First-principles data

DFT (LDA) run on GeCSi4 [C2221] finished: V/N = 16 A^3/atom
DFT (PBEsol) run on Al₃P₂As [No. 44] finished: V/N = 21 A^3/atom
SevenNet-l3i5 (machine-learned potential) run on YAlF₆ [No. 123] finished: V/N = 17 A^3/atom
PET-OMAD-S (machine-learned potential) run on WP₂ [No. 12] finished: V/N = 14 A^3/atom [expt.: volume 14.60 Å³/atom (diffraction)]
DFT (PBE) run on WZr₂TiN₄ [No. 123] finished: V/N = 11 A^3/atom
PET-MAD-S 1.6+D3(BJ) (machine-learned potential) run on Al5PAs3Sb [R3m] finished: V/N = 23 A^3/atom
SCAN run on BaSrF₄ [No. 123] finished: V/N = 18 A^3/atom
MACE-MPA-0 (machine-learned potential) run on Ga₂Al₃P₅ [No. 8] finished: V/N = 21 A^3/atom
PET-OMat-S (machine-learned potential) run on zinc-blende CdTe [F-43m] finished: V/N = 36 A^3/atom [expt.: volume 34.01 Å³/atom (diffraction)]
PET-OMAD-S (machine-learned potential) run on CaMgC2N4 [C2/m] finished: V/N = 12 A^3/atom
PET-OMAD-S (machine-learned potential) run on CdZn₂SSe₂ [No. 8] finished: V/N = 23 A^3/atom
DFT (PBEsol) run on pyrite-type CdS₂ finished: V/N = 21 A^3/atom